Crystal, Symmetry, Functional, Remark, Result, experiment
Cu2SnS3, #9, optB88-vdW, without LO-TO splitting, highest Γ-point phonon frequency 329 cm^-1, -
K3NaSn3Se8, #125, HSE06, -, calculated E_gap 2.48 eV, K3NaSn3Se8 (tetragonal): band gap = 2.2 eV
zinc blende HgSe, #216, SCAN, without LO-TO splitting, highest Γ-point phonon frequency 109 cm^-1, highest zone-centre phonon = 132 cm⁻¹ (far-infrared reflectivity)
alunite (KAl3(SO4)2(OH)6), -, HSE06, -, calculated Eg (direct) 8.20 eV, -